Calculations on Nowotny–Juza LiZnN with QSGW with the vertex yield an E_g (QSGW with vertex corrections) of 2.42 eV and a vertex-corrected QSGW direct band gap of 2.42 eV. Experiment gives it a band gap of 1.91 eV (at an unstated temperature).